Calculated properties

Formula & Symmetry & Case & experiment & Method & Remark & Result \\
\hline
ordered Hf$_{0.25}$Ti$_{0.25}$Zr$_{0.5}$SiO$_{4}$ & C2 & neutral Si vacancy (site 1 of 3), 24-atom cell & - & PBE0 & doubtful & calculated maximum gap around the Fermi energy 3.167 eV \\
NbWSe4 & - & Bi substituting for Nb in a sheet, 16.7% Bi & - & DFT-r2SCAN & - & electronic DOS in a window of about ±0.4 eV centered on the Fermi energy 0.335 states/eV per atom \\
Mg3ZnGe2Si2N8 & P1 & - & - & PBEsol+D3 & - & effective mass of electrons 0.27 m₀ \\
magnesium ruthenium nitride (MgRuN$_{2}$) & R3m & neutral N vacancy (next to 1 Mg and 3 Ru), 28-atom cell & - & DFT-r2SCAN & - & electronic DOS in a window of about ±0.4 eV centered on the Fermi energy 0.435 states/eV per atom \\
NaLiCO3 & C2/m & - & - & DFT-PBE & - & crystallographic density D$_{x}$ 2.172 g/cm³; avg. NN distance r$_{NN}$ 1.594 Å; lattice parameter a 8.570 Å; unit-cell parameter b 5.485 Å; cell length c 6.123 Å; β angle of the conventional unit cell 107.2 degrees \\
hafnium platinum sulfide (HfPtS$_{4}$) & P2/m & 2D sheet, 1 layer & - & DFT (LDA) & - & E$_{vac}$ − E$_{VBM}$ 6.2 eV \\
ordered LiTa$_{0.5}$Nb$_{0.5}$O$_{3}$ & C2 & - & - & DFT-PBE & - & lattice parameter a 5.094 Å; unit-cell parameter b 9.715 Å; cell length c 5.144 Å; crystallographic density D$_{x}$ 5.092 g/cm³; avg. NN distance r$_{NN}$ 1.982 Å; β angle of the conventional unit cell 100.5 degrees \\
B1 lead sulphide & - & (001) slab, 11.8 Å film & PbS (Fm-3m): ionisation energy 5 eV (photoemission threshold) & DFT-r2SCAN & - & E$_{vac}$ − E$_{VBM}$ 4.6 eV \\
La-Y compound LaY & R3m & (11$\bar{2}$0) slab, 3.7 Å film & bulk LaY (phase not stated): band gap 0 eV (a metal, no gap) & DFT-r2SCAN & - & calculated E$_{g}$ 0.0 eV \\
In2AlSb2As & P3m1 & (11-20) surface, 8.9 Å film & - & DFT-PBEsol & - & surface energy 0.5 J m⁻² \\
rhombohedral graphite (carbon) & - & 2D sheet, 3 layers & C (P63/mmc): work function 4.8 eV (film, 7 layers, Kelvin probe force microscopy in ultra-high vacuum) & r²SCAN+rVV10 & - & work function Φ 4.3 eV \\
TaAsP & - & slab model of the (100) surface, about 12 Å thick (on the ordered crystal's own axes), with Sb for the outermost As & - & RPBE & - & work function Φ 4.6 eV \\
Ga$_{2}$AlAsSb$_{2}$ & P3m1 & - & - & PET-OMAD-S (machine-learned potential) & - & elastic stiffness constant C$_{44}$ 25.66 GPa; Hill-averaged Poisson ratio 0.272; empirical Vickers hardness estimate 4.315 GPa; isotropic aggregate V$_{P}$ 4.270 km s⁻¹; transverse sound velocity v$_{t}$ of the polycrystalline aggregate 2.388 km s⁻¹; elastic Debye temperature θ$_{D}$ 264.5 K \\
fcc gold & - & (001) slab, 8.2 Å film & Au (fcc, Fm-3m): mean surface energy 1.4 J/m² & DFT (LDA) & doubtful: it includes the strain energy of another functional's geometry & surface energy 1.4 J m⁻² \\
Sb4Se3Te3 & - & sheet & - & revTPSS & - & E$_{vac}$ − E$_{VBM}$ 5.1 eV \\
indium gallium aluminum nitride (InGa$_{4}$AlN$_{6}$) & P3m1 & neutral Ga vacancy (site 4 of 4), 36-atom cell, from the pure elements & - & DFT-PBE & doubtful: it includes the strain energy of another functional's geometry & defect formation enthalpy ΔH$_{f}$ 7.4 eV \\